## SrZnAs2O7 (P2_1/c)
r2SCAN results
gap slope with pressure: 23.2 meV/GPa
calculated gap slope with log volume: -1.41 eV
calculated least direct gap slope with log volume: -1.41 eV
hydrostatic bulk modulus: 61.0 GPa

## ZrMoO4 (C2/m)
r2SCAN+U results
gap slope with pressure: -5.1 meV/GPa
calculated gap slope with log volume: 1.11 eV
calculated least direct gap slope with log volume: 1.04 eV
log moment slope with log volume: 0.31
hydrostatic bulk modulus: 217 GPa

## Ni2In-type CaF2
r2SCAN results
gap slope with pressure: 58.1 meV/GPa
calculated gap slope with log volume: -3.84 eV
calculated least direct gap slope with log volume: -3.84 eV
hydrostatic bulk modulus: 66.1 GPa
lab value: bulk modulus = 118 GPa (Ni2In type)

## Tb2O2S (P-3m1)
r2SCAN results
remark: 4f levels left out
gap slope with pressure: 17.7 meV/GPa
calculated gap slope with log volume: -2.29 eV
calculated least direct gap slope with log volume: -3.34 eV
hydrostatic bulk modulus: 130 GPa

## CaCoP4O12 (C2/c)
r2SCAN+U results
gap slope with pressure: -28.9 meV/GPa
calculated gap slope with log volume: 1.47 eV
calculated least direct gap slope with log volume: 1.49 eV
log moment slope with log volume: 0.00
hydrostatic bulk modulus: 50.9 GPa

## Li3AlSiO5 (Pna2_1)
r2SCAN results
gap slope with pressure: 57.9 meV/GPa
calculated gap slope with log volume: -5.21 eV
calculated least direct gap slope with log volume: -5.48 eV
hydrostatic bulk modulus: 89.9 GPa

## bridgmanite (MgSiO3) (Pnma)
r2SCAN results
gap slope with pressure: 62.7 meV/GPa
calculated gap slope with log volume: -16.1 eV
calculated least direct gap slope with log volume: -17.2 eV
hydrostatic bulk modulus: 257 GPa
lab value: bulk modulus = 266 GPa (perovskite, 300 K)

## MgMn2S4 (P2/m)
r2SCAN results
gap slope with pressure: -25.2 meV/GPa
calculated gap slope with log volume: 1.00 eV
calculated least direct gap slope with log volume: 0.78 eV
log moment slope with log volume: 0.24
hydrostatic bulk modulus: 39.5 GPa

## Ba3Ti2O7 (Fmm2)
r2SCAN results
gap slope with pressure: -59.1 meV/GPa
calculated gap slope with log volume: 5.88 eV
calculated least direct gap slope with log volume: 8.30 eV
hydrostatic bulk modulus: 99.5 GPa

## Ag2TiTe3 (C2/m)
r2SCAN+rVV10 results
gap slope with pressure: -36.6 meV/GPa
calculated gap slope with log volume: 1.51 eV
calculated least direct gap slope with log volume: 0.85 eV
hydrostatic bulk modulus: 41.1 GPa

## CaGd4O7 (P-1)
r2SCAN results
gap slope with pressure: 16.3 meV/GPa
calculated gap slope with log volume: -2.11 eV
calculated least direct gap slope with log volume: -1.88 eV
log moment slope with log volume: 0.02
hydrostatic bulk modulus: 130 GPa

## Ba3SiS5 (Pnma)
r2SCAN+rVV10 results
gap slope with pressure: -1.8 meV/GPa
calculated gap slope with log volume: 0.08 eV
calculated least direct gap slope with log volume: 0.08 eV
hydrostatic bulk modulus: 45.1 GPa

## spinel ZnFe2O4 (Fd-3m)
r2SCAN+U results
gap slope with pressure: -9.3 meV/GPa
calculated gap slope with log volume: 1.72 eV
calculated least direct gap slope with log volume: 1.75 eV
log moment slope with log volume: 0.05
hydrostatic bulk modulus: 185 GPa
lab value: bulk modulus = 166 GPa (normal spinel, powder)

## CH8N3O3P (P2_1)
r2SCAN+rVV10 results
gap slope with pressure: -105 meV/GPa
calculated gap slope with log volume: 1.51 eV
hydrostatic bulk modulus: 14.4 GPa

## Ba2InSbTe5 (Cmc2_1)
r2SCAN+rVV10 results
gap slope with pressure: 5.5 meV/GPa
calculated gap slope with log volume: -0.18 eV
calculated least direct gap slope with log volume: -0.17 eV
hydrostatic bulk modulus: 33.0 GPa

## RhSeF (P3m1)
r2SCAN+rVV10 results
gap slope with pressure: -64.5 meV/GPa
calculated gap slope with log volume: 3.06 eV
calculated least direct gap slope with log volume: 0.42 eV
hydrostatic bulk modulus: 47.5 GPa

## AuRuF6 (C2/m)
r2SCAN+rVV10 results
gap slope with pressure: -52.0 meV/GPa
calculated gap slope with log volume: 1.52 eV
calculated least direct gap slope with log volume: 1.44 eV
log moment slope with log volume: 0.13
hydrostatic bulk modulus: 29.2 GPa

## Zn5TeSe4 (I-4m2)
r2SCAN results
gap slope with pressure: 62.1 meV/GPa
calculated gap slope with log volume: -3.82 eV
calculated least direct gap slope with log volume: -3.82 eV
hydrostatic bulk modulus: 61.6 GPa

## K4In2Si8O21 (P21/c)
r2SCAN results
gap slope with pressure: 52.7 meV/GPa
calculated gap slope with log volume: -2.56 eV
calculated least direct gap slope with log volume: -3.57 eV
hydrostatic bulk modulus: 48.7 GPa

## beta-SnSe
r2SCAN+rVV10 results
gap slope with pressure: -96.0 meV/GPa
calculated gap slope with log volume: 3.33 eV
calculated least direct gap slope with log volume: 2.78 eV
hydrostatic bulk modulus: 34.7 GPa
lab value: SnSe (alpha-SnSe, GeS type, orthorhombic Pnma): bulk modulus = 31.1 GPa (synchrotron powder XRD in DAC)

## Na3ScBr6 (P-31c)
r2SCAN+rVV10 results
gap slope with pressure: -20.9 meV/GPa
calculated gap slope with log volume: 0.41 eV
calculated least direct gap slope with log volume: 0.41 eV
hydrostatic bulk modulus: 19.8 GPa

## Mg3MnSe4 (Pmn2_1)
r2SCAN+rVV10 results
gap slope with pressure: 62.7 meV/GPa
calculated gap slope with log volume: -3.26 eV
calculated least direct gap slope with log volume: -3.26 eV
log moment slope with log volume: 0.03
hydrostatic bulk modulus: 52.0 GPa

## monazite PrPO4
r2SCAN results
remark: 4f levels left out
gap slope with pressure: 34.9 meV/GPa
calculated gap slope with log volume: -4.22 eV
calculated least direct gap slope with log volume: -4.82 eV
hydrostatic bulk modulus: 121 GPa

## BaNiScS3 (P-1)
r2SCAN results
gap slope with pressure: -20.2 meV/GPa
calculated gap slope with log volume: 1.24 eV
calculated least direct gap slope with log volume: 1.70 eV
log moment slope with log volume: 0.49
hydrostatic bulk modulus: 61.4 GPa